Sm2Mn3Sb4S12 (C2/m): calculated and measured properties

### Volume
| source | value | notes |
|---|---|---|
| hybrid DFT (HSE06) | 22.25 Å³/atom | calculated |
| DFT (PBE) | 22.22 Å³/atom | calculated |
| r2SCAN+D4 | 21.67 Å³/atom | calculated |
| SCAN | 21.96 Å³/atom | calculated |
| r2SCANh | 22.22 Å³/atom | calculated |
| BLYP | 26.79 Å³/atom | calculated |
| MS2 | 21.64 Å³/atom | calculated |
| BEEF-vdW | 22.91 Å³/atom | calculated |
| DFT (LDA) | 19.93 Å³/atom | calculated |
| DFT (PBEsol) | 20.71 Å³/atom | calculated |
| r2SCAN0 | 22.39 Å³/atom | calculated |
| DFT (r2SCAN) | 22.11 Å³/atom | calculated |
| optB88-vdW | 21.97 Å³/atom | calculated |
| PBE0 | 22.3 Å³/atom | calculated |
| experiment | 22.05 Å³/atom | 293 K, diffraction |